First-principles data

Q: What does PBEsol give for ordered Hf0.5Ti1.5NbSb (Pmm2, orthorhombic)?
A: The E_form is -0.35 eV atom⁻¹.

Q: What does r²SCAN give for isoferroplatinum (FePt3)?
A: The maximum on-site magnetic moment is 3.61 μB, the saturation magnetization is 0.00 T, the absolute value of the spin polarization at EF is 0.00 % and the ferromagnetic stabilization energy relative to the lowest competing magnetic order is -36 meV per magnetic atom.
When it is measured, the ordered moment is 3.3 μB (Cu3Au type, for Fe, 0 K, saturation moment). When Fe0.25Pt0.75 (alloy, Fm-3m) is measured, the saturation moment per atom is 0.94 μB (4.2 K, magnetization).

Q: What does r²SCAN give for ordered MnFe2Ge0.25Si0.75 (R-3m, rhombohedral)?
A: The E_form is -0.12 eV atom⁻¹.

Q: What does r²SCAN give for Al5Mg (P63/mmc, hexagonal)?
A: The second-largest principal plasma energy ħω_p as a fraction of the largest is 0.94, the α_sol (flat surface) is 9 %, the visible light transmission (VLT) at 10 nm film thickness is 10 %, the LSPR quality factor −ε′/ε″ (λ = 633 nm) is 2.90, the reflectance at 633 nm is 92 % and the polarization contrast in reflectance at 633 nm is 2 points.

Q: What does Boltzmann equation in r²SCAN give for CoMnSe2 (I-42d) (temperature: 300)?
A: The mean fractional phonon linewidth at room temperature from r²SCAN Boltzmann transport calculations is 1.00 % and the wave-like tunneling fraction of the lattice thermal conductivity at room temperature from the Boltzmann transport equation with r2SCAN is 1.50 %.

Task: estimate the LAK result for BaGeSr (Pnma, orthorhombic).
Answer: E_form -0.54 eV atom⁻¹

Q: What does r²SCAN+U give for Fe3Ge2O8 (P21/c, monoclinic)?
A: The calculated min. direct gap is 1.38 eV.

Task: estimate the HSE06 result for BiIn7Sb2Te6 (P1, triclinic).
Answer: calculated min. direct gap 1.03 eV, ρ 5.75 g/cm³ and energy relative to the most stable decomposition products 20 meV per atom

Q: What does r²SCAN give for IrOs11Si12 (P4/mmm, tetragonal)?
A: The E_form is -0.35 eV atom⁻¹.

Task: estimate the HSE06 result for N7TaZr4 (C2/m, monoclinic).
Answer: mean atomic volume 11.7 A^3/atom

Task: estimate the r²SCAN result for the (111) surface of Gd3O24Y13 (P1, triclinic).
Answer: γ_surf 1.07 J m⁻²

Task: estimate the r²SCAN+rVV10 result for BaZrTe3 (Pnma).
Answer: calculated bandgap energy 0.35 eV